When tetragonal LaRh2B2C in I4/mmm is calculated with PBE, the volume per atom is 13.2 A^3/atom.
Experimentally, Ta2C (P-3m1) has a volume of 13.77 Å³/atom (293 K, diffraction). We ran PBEsol on α-Ta2C in P-3m1 and found that its volume per atom is 13.6 A^3/atom.